Computed values

LuHfGe4 (space group Pm); GGA-PBEsol; volume 18.2 A^3/atom
3R-WS2 (space group R3m), at 0.5 GPa; rev-vdW-DF2; volume 17.8 A^3/atom; vs measured: WS2 (R3m) at ambient pressure: volume 17.74 Å³/atom (diffraction)